First-principles data

| formula | symmetry | case | theory | remark | result | experiment |
|---|---|---|---|---|---|---|
| Pt2GeSi | Pm | In_Ge (site 4 of 4), 1 in 8 | r²SCAN | - | energy of substitution -0.3 eV | - |
| Ta2SiGe | Pmm2 | V_Ta⁰ (next to 4 Ge, 2 Si and 6 Ta), 32-atom cell | GGA-PBEsol | - | near-Fermi-level density of states (DOS, window half-width ≈ 0.4 eV) 0.495 states/eV per atom | - |
| Nb2CN | Pmmn | - | GGA-PBEsol | - | calculated band-gap energy 0.0 eV | - |
| Ti2MoAl | Fm-3m | (110) surface, 8.9 Å film | GGA-PBEsol | - | work function 4.5 eV | - |
| GaInAsBi | R3m | - | GGA-PBE | - | length of lattice vector a 4.471 Å; lattice constant c 21.83 Å; density 6.175 g cm⁻³; average nearest-neighbor distance ⟨d_NN⟩ 2.617 Å; shortest interatomic distance d_min 2.496 Å | - |
| CaGa | Cmcm | - | GGA-PBEsol | - | length of lattice vector a 3.948 Å; lattice parameter b 11.50 Å; lattice constant c 4.405 Å; density 3.648 g cm⁻³; average nearest-neighbor distance ⟨d_NN⟩ 2.899 Å; shortest interatomic distance d_min 2.703 Å | a = 4.193, b = 11.447, c = 4.385 Å (diffraction, on the paper's own axes) |
| SnSSe | P3m1 | Cl substituting for Se, under -1.2% of biaxial strain in the (0001) plane, 1 in 9 | PBE+D3(BJ) | doubtful | energy of substitution -0.9 eV | - |
| YCuAs2 | P4/nmm | Sn substituting for As (8-fold site), 1 in 16 | MS2 | - | near-Fermi-level density of states (DOS, window half-width ≈ 0.4 eV) 0.209 states/eV per atom | - |
| bcc Fe | - | - | r²SCAN | - | volume per atom 12 Å^3/atom | volume = 11.64 Å³/atom (10 K, diffraction) |
| SnCuO2 | P4mm | nanosheet, 1 layer | PBE+D3(BJ) | doubtful | near-Fermi-level density of states (DOS, window half-width ≈ 0.2 eV) 0.249 states/eV per atom | - |
| W2MoGe2Si4 | Imm2 | (110) slab, 9.3 Å film | GGA-PBE | - | surface energy σ 2.2 J/m² | - |
| NbSiC2 | P63mc | - | SevenNet-0 (machine-learned potential) | doubtful: it relaxed to a cell whose proportions differ from the given one's by over 8% | E_f -0.1 eV atom⁻¹ | - |
| RuIr3O8 | Cmmm | V_O⁰ (site 1 of 3), 24-atom cell | SCAN | - | near-Fermi-level density of states (DOS, window half-width ≈ 0.4 eV) 0.462 states/eV per atom | - |
| PdNiSi2 | P4mm | - | GGA-PBEsol | - | near-Fermi-level density of states (DOS, window half-width ≈ 0.2 eV) 0.284 states/eV per atom; average Fermi velocity 6.378 10⁵ m/s | - |
| In2BP2As | I-4m2 | As_B⁰, 30-atom cell | LDA | doubtful | near-Fermi-level density of states (DOS, window half-width ≈ 0.4 eV) 0.221 states/eV per atom | - |
| CoNi3Si8 | Cmmm | - | LDA | - | near-Fermi-level density of states (DOS, window half-width ≈ 0.4 eV) 0.228 states/eV per atom | - |
| Mo3TlTe3 | P63/m | - | SevenNet-l3i5 (machine-learned potential) | - | E_f -0.3 eV atom⁻¹ | - |
| BiSbSeTe2 | C2/m | nanosheet, 2 layers | PBE0@PBE | - | CBM depth below vacuum 4.1 eV | - |
| B2 AuZn | Pm-3m | Al_Zn, 1 in 16 | GGA-PBE | - | length of lattice vector a 3.188 Å; average of the 8 shortest interatomic distances from the doping site 2.722 Å; volumetric strain based on volume per atom 0.138 % | - |
| WMoTe4 | Pmma | nanosheet, 2 layers | PBE0@PBE | - | ionisation energy 5.2 eV | - |
| Ga2AlAsSb2 | - | (010) film, about 9 Å thick ({100} on the underlying tetragonal axes), with P for the outermost As | GGA-PBE | - | average nearest-neighbor distance ⟨d_NN⟩ 2.554 Å; vertical distance between the top and bottom atoms 7.128 Å; first-neighbor distance from a substitutional site to the film's host atoms 2.384 Å | - |
| CoCu | P-6m2 | (11-20) slab, 7.4 Å film | r²SCAN | - | work function 4.5 eV | - |
| Pt2Bi3Sb | R-3 | Cd_Sb, 1 in 4 | r²SCAN | - | energy of substitution 1.1 eV | - |
| Sn4S3Se | Pm | - | rev-vdW-DF2 | - | length of lattice vector a 4.375 Å; lattice parameter b 4.067 Å; lattice constant c 11.42 Å; density 5.313 g cm⁻³; average nearest-neighbor distance ⟨d_NN⟩ 2.671 Å; angle β between the conventional lattice vectors a and c 90.12 degrees | - |
| WSiO4 | I41md | (110) surface, 8.7 Å film | r²SCAN | - | ionisation energy 4.9 eV | - |
| MoPI | P63mc | nanosheet, 4 layers | r²SCAN+rVV10 | - | cleaving energy 1.0 J/m² | - |
| La2O2Se | P-3m1 | (11-20) slab, 4.0 Å film | PBE+D3(BJ) | - | CBM depth below vacuum 1.9 eV | - |
| Cd3ZnSe2S2 | Pmm2 | - | revTPSS | doubtful: it includes the strain energy of another functional's geometry | E_f -0.6 eV atom⁻¹ | - |
| GaAl2BAs4 | Pm | neutral Ga vacancy, 32-atom cell, from the pure elements | PBE+D3 | doubtful: it includes the strain energy of another functional's geometry | E_f 2.7 eV | - |
| Pb2SSe | P4/mmm | (110) slab, 9.2 Å film | HSE06@PBE | - | CBM depth below vacuum 3.5 eV | - |
| BaTe3 | P-421m | - | PET-MAD-S 1.6 (machine-learned potential) | - | volume per atom 36 Å^3/atom | - |
| fcc Ti | - | (110) slab, 10.0 Å film | PW91 | - | work function 3.4 eV | Ti (P63/mmc): work function = 4.33 eV (approximate) |